Computed values

[B3LYP] orthorhombic europium manganite: formation energy per atom = -2.63 eV per atom
[MS2] ZnB₁₂O₁₄(OH)₁₀ (P2₁/c): formation energy per atom = -1.95 eV per atom
[AM05] indium(I) bromide (Cmcm): cell volume per atom = 31.6 A^3/atom [observed: volume 32.67 Å³/atom (diffraction)]
[LAK] palladium hydride (Fm-3m): K_0 = 150 GPa [observed: bulk modulus 130 GPa (298 K, DAC XRD compression)]
[optB88-vdW] CsCl-type TiFe: K_0 = 198 GPa
[DFT (PBE)] Li3BO3 (P21/c): high-frequency relative permittivity = 2.63
[HSE06+D3] LuNi2B2C (I4/mmm): magnetic moment per atom = 0.06 μB/atom
[revPBE] VOCl (Pmmn) (remark: it relaxed far from the starting structure): formation energy per atom = -1.71 eV per atom [observed: formation enthalpy -607 kJ/mol (298.15 K)]
[BEEF-vdW] B2 ScRu (Pm-3m): formation energy per atom = -0.56 eV per atom [observed: formation enthalpy -89 kJ/mol (give or take 0.023, by direct synthesis calorimetry)]
[DFT (PBEsol)] Ba4Ga4SnSe12 (P-421c): theoretical E_g (direct) = 1.37 eV [observed: band gap 2.16 eV (tetragonal)]
[AM05] Al (Fm-3m): effective isotropic shear modulus μ = 37.0 GPa, E_iso = 97.4 GPa, aggregate Poisson's ratio = 0.314, C11 = 128 GPa, C12 = 67.4 GPa, C13 = 67.4 GPa [observed: shear modulus 27.2 GPa (A1 (fcc), polycrystal), Young's modulus 70 GPa (bulk), Poisson's ratio 0.33 (>99.5% pure), C11 108 GPa (fcc), C12 62 GPa (fcc)]
[revTPSS] Pb3(B3O7)(NO3) (Pnma): cell volume per atom = 13.9 A^3/atom [observed: volume 13.46 Å³/atom (293 K, diffraction)]
[optB88-vdW] copper iron selenide (P-42m): spin magnetic moment of Fe = 2.71 Bohr magnetons
[PBE0] Ba3GeS5 (Pnma): lattice parameter a = 12.097 Å, cell length b = 9.568 Å, c lattice constant = 8.683 Å [observed: a = 12.053, b = 9.55, c = 8.598 Å (296 K, diffraction, on the paper's own axes)]
[optB88-vdW] neodymium orthoferrite (Pnma): cell volume per atom = 12.0 A^3/atom [observed: volume 11.82 Å³/atom (293 K, diffraction)]
[r²SCANh] HgCr2S4 (Fd-3m): theoretical band gap = 1.02 eV [observed: optical gap 1.4 eV (spinel, 298 K)]
[BEEF-vdW] fluorite CdF2 (Fm-3m): formation energy per atom = -2.31 eV per atom [observed: formation enthalpy -164.9 kcal/mol, or -2.384 eV/atom (298 K)]
[PBE0] tetragonal europium orthovanadate (I4₁/amd): cell volume per atom = 13.9 A^3/atom
[revTPSS] BaZnF4 (Cmc21): K_0 = 57 GPa
[PBE0] RbSc(SeO3)2 (P63mc): cell volume per atom = 17.3 A^3/atom [observed: volume 16.57 Å³/atom (298 K, diffraction)]
[PBE+D3] germanium: lattice parameter a = 5.700 Å [observed: a = 5.658 Å (diamond, table headed low temperature)]
[r²SCAN+rVV10] LiYbW2O8 (P2/c): formation energy per atom = -2.69 eV per atom
[r²SCAN0] chalcopyrite lithium gallium telluride: cell volume per atom = 29.6 A^3/atom
[r²SCANh] wurtzite-stannite copper cadmium germanium sulfide: lattice parameter a = 7.701 Å, cell length b = 6.535 Å, c lattice constant = 6.290 Å [observed: a = 7.705 Å (powder X-ray diffraction, on the paper's own axes)]
[PBE0] rock-salt europium selenide: effective isotropic shear modulus μ = 30.7 GPa, E_iso = 74.8 GPa, aggregate Poisson's ratio = 0.217, C11 = 106 GPa, C12 = 12.9 GPa, C13 = 12.9 GPa [observed: C11 116 GPa (cubic, 77 K), C12 12 GPa (cubic, 77 K)]
[BLYP] olivine magnesium orthosilicate: lattice parameter a = 10.398 Å, cell length b = 6.078 Å, c lattice constant = 4.824 Å [observed: a = 10.198, b = 5.983, c = 4.753 Å (neutron powder diffraction, on the paper's own axes)]
[optB88-vdW] CeSi (Pnma): cell volume per atom = 23.6 A^3/atom [observed: volume 24.42 Å³/atom (diffraction)]
[r²SCANh] ε-FeSi (P213): lattice parameter a = 4.464 Å [observed: a = 4.49 Å (B20, powder, mechanically alloyed, formed alongside B2 Fe(Al,Si))]
[vdW-DF2] LaNiC2 (Amm2): formation energy per atom = -0.29 eV per atom
[RPBE] GdAg2 (I4/mmm): formation energy per atom = -0.29 eV per atom
[r²SCAN+D4] K₂CuGa₃Se₆ (C2/c): lattice parameter a = 11.000 Å, cell length b = 11.027 Å, c lattice constant = 20.692 Å, lattice angle β = 97.70 deg
[AM05] tetragonal thallium indium ditelluride: formation energy per atom = -0.34 eV per atom